GGA-PBEsol predicts that NiAs-type TiS (uniaxial strain ε = +1.5% along [11-20]) (remark: without LO-TO splitting) has a highest zone-center phonon of 362 cm-1.
GGA-PBEsol gives Sr2CaO3 [P-3m1, No. 164] ((0001)-plane biaxial strain: +2.4%) (remark: without LO-TO splitting) a highest zone-center phonon of 445 cm-1.
SevenNet-l3i5 (machine-learned potential) gives TaCrC2 [R-3m] (remark: without LO-TO splitting) a highest zone-center phonon of 617 cm-1.
MACE-MPA-0 (machine-learned potential) predicts that GeSi4C [P3m1] (remark: without LO-TO splitting) has a highest zone-center phonon of 652 cm-1.
GGA-PBEsol predicts that Li2AgAl [F-43m, No. 216] (remark: without LO-TO splitting) has a highest zone-center phonon of 406 cm-1.
DFT-LDA predicts that a free-standing 2D crystal of PtAsF (uniaxially strained in-plane by +1.5%, normal to a shortest lattice vector) (remark: without LO-TO splitting) has a highest zone-center phonon of 347 cm-1.
PET-MAD-S 1.6+D3(BJ) (machine-learned potential) predicts that Mo2S2SeTe [P3m1, No. 156] (ε = +2% along [0001], all other strain components zero) (remark: without LO-TO splitting) has a highest zone-center phonon of 425 cm-1.
GGA-PBEsol gives HfO2 [P42/nmc] (+2% uniaxial strain along [001]) (remark: without LO-TO splitting) a highest zone-center phonon of 669 cm-1. Measurements on unstrained HfO2 (monoclinic, P21/c) find a highest zone-centre phonon of 774 cm⁻¹ (highest Raman-active mode, Raman spectroscopy).
GGA-PBEsol gives rock-salt ZrN [Fm-3m, No. 225] ((001)-plane biaxial strain: +1.6%) (remark: without LO-TO splitting) a highest zone-center phonon of 512 cm-1.
GGA-PBE predicts that PbFCl-type CaFCl (remark: without LO-TO splitting) has a highest zone-center phonon of 327 cm-1.
PET-MAD-S 1.6+D3(BJ) (machine-learned potential) gives half-Heusler YPtBi (remark: without LO-TO splitting) a highest zone-center phonon of 162 cm-1.
GGA-PBE gives diamond (C) (remark: without LO-TO splitting) a highest zone-center phonon of 1291 cm-1. When C (Fd-3m) is measured, the highest zone-centre phonon is 1333 cm⁻¹ (diamond, single crystal, confocal micro-Raman).
modified Tersoff (force field) predicts that Si [C2/m, No. 12] (+1.6% biaxial strain in (001), no Poisson relaxation) (remark: without LO-TO splitting) has a highest zone-center phonon of 595 cm-1. When unstrained Si (Fd-3m) is measured, the highest zone-centre phonon is 520 cm⁻¹ (Raman scattering).
SevenNet-l3i5+D3(BJ) (machine-learned potential) predicts that a sheet of VS2 (+2% biaxial strain in its plane) (remark: without LO-TO splitting) has a highest zone-center phonon of 461 cm-1.
PET-OMat-S (machine-learned potential) predicts that WNi [P4/mmm] (-1.2% biaxial strain in the (001) plane) (remark: without LO-TO splitting) has a highest zone-center phonon of 222 cm-1.
rev-vdW-DF2 predicts that 1T-PtSe2 [P-3m1, No. 164] (strained +1.5% in shear between [1-100] and [0001]) (remark: without LO-TO splitting) has a highest zone-center phonon of 220 cm-1.